Calculated properties

PBE run on VS2, 2D sheet, +1% in-plane biaxial strain finished: lowest q = 0 optical phonon frequency ν_opt (minus sign if imaginary) = 192.9 cm^-1
GFN1-xTB (tight binding) run on trigonal C5Si (P-3m1) finished: atomic volume = 7.3 Å^3/atom
LDA run on cubic Cs2SiF6 (Fm-3m), lattice fixed to that of Tl2SiF6 finished: orientationally averaged effective hole mass (harmonic average) = 2.765 m₀
LDA run on tetragonal ScTaO4 (P-4m2), under an applied pressure of 5 GPa finished: lattice parameter a = 3.428 Å, c-axis lattice parameter = 5.017 Å, D_calc = 8.165 g/cm^3, volume strain εV = -2.204 %
MEAM (force field) run on PdNi2 (P63/mmc) finished: G_Hill = 54.14 GPa, modulus of elasticity (Hill average) = 147.2 GPa, C11 = 279.8 GPa, C12 = 198.0 GPa, C13 = 59.82 GPa, C33 = 380.6 GPa
HSE06 run on BiCuSeO (P4/nmm), at 10 GPa finished: computed energy band gap = 1.35 eV [measured: BiCuSeO (tetragonal ZrCuSiAs type, P4/nmm) at ambient pressure: band gap 0.8 eV (powder, 300 K, UV-Vis diffuse reflectance)]
PBEsol run on rhombohedral Mg3Al2O6 (R3m) finished: atomic volume = 10.5 Å^3/atom
r2SCAN run on monoclinic Li3Ag5O4 (C2/m) finished: orientationally averaged effective hole mass (harmonic average) = 0.907 m₀, G_Hill = 10.84 GPa, modulus of elasticity (Hill average) = 30.44 GPa, isotropic Poisson ratio (VRH) = 0.404, isotropic aggregate VP = 3.387 km/s
r2SCAN run on Co2Ru2O7 (Fd-3m) finished: net spin moment = 1.03 Bohr magnetons per atom
PBE+D3 run on pyrochlore Cd2Sb2O7, under uniaxial strain of +3% in the [001] direction, other dimensions fixed finished: computed energy band gap = 0.15 eV
PBE+U run on orthorhombic Sr2EuAu8Sn3 (Pnnm) finished: lattice parameter a = 9.757 Å, b = 14.42 Å, c-axis lattice parameter = 4.753 Å
GFN1-xTB (tight binding) run on ZB GaAs, uniaxial strain ∥ [110]: +1.5% finished: strain-induced change in total energy = 1.222 meV/atom, uniaxial stress (tension positive) = 1.086 GPa
PBEsol run on rhombohedral Si2GeSn (R3m), uniaxial strain ∥ [1-100]: +0.8% finished: strain-induced change in total energy = 0.456 meV/atom, uniaxial stress (tension positive) = 0.851 GPa
LDA run on orthorhombic Fe4SnGe7 (Amm2), (100) in-plane biaxial strain of -1% finished: density of states within about 0.4 eV of the Fermi energy = 0.567 states/eV per atom, spin polarization near the Fermi level = -31.47 %, highest spin magnetic moment among all atomic sites = 1.396 μ_B
GW (G₀W₀@PBE) run on sphalerite-type CdTe finished: computed Eg (direct) = 1.429 eV [measured: band gap 1.5 eV (sphalerite, at Γ)]
PBE run on monoclinic HgZnGaP2 (P2/m) finished: atomic volume = 19.4 Å^3/atom
r2SCAN run on cubic VCoSi (F-43m) finished: ΔHf = -0.54 eV atom⁻¹
PBEsol run on monoclinic Ga5P3As2 (Cm) finished: average Ga-site bond length (4 nearest neighbors) = 2.393 Å
LDA run on Zn6S2SeTe3 (Cm) finished: average Zn-site bond length (4 nearest neighbors) = 2.474 Å
PET-OMat-S (machine-learned potential) run on tetragonal LaMn4Zn8 (I4/mmm) (remark: without LO-TO splitting) finished: ω_max(Γ) = 275 cm^-1
PBEsol run on rhombohedral GaAlO3 (R-3), ordered R-3 structure with 38% unlike-atom pairs finished: ΔHf = -2.55 eV atom⁻¹
r2SCAN run on tetragonal Cu3Al (P4/mmm), uniaxial strain ∥ [001]: -4.5% finished: density of states within about 0.2 eV of the Fermi energy = 0.287 states/eV per atom, average Fermi velocity = 10.36 10⁵ m/s
WC run on Ti2NbTaSi4 (Pmmm), +1.6% biaxial strain in the (010) plane finished: density of states within about 0.2 eV of the Fermi energy = 0.556 states/eV per atom
PET-OMat-S (machine-learned potential) run on tetragonal BaNi2GeSi (I4mm) finished: ΔHf = -0.47 eV atom⁻¹